Benchmark for CrOBr (Pmmn)

Volume
- calculated, r²SCAN+rVV10: 17.31 Å³/atom
- calculated, r²SCAN+U+rVV10: 17.4 Å³/atom
- calculated, rev-vdW-DF2: 17.38 Å³/atom
- calculated, r²SCAN+U: 18.15 Å³/atom
- calculated, PBE: 19.96 Å³/atom
- calculated, r²SCAN: 18.05 Å³/atom
- calculated, LDA: 16.45 Å³/atom
- measured: 17.40 Å³/atom (diffraction)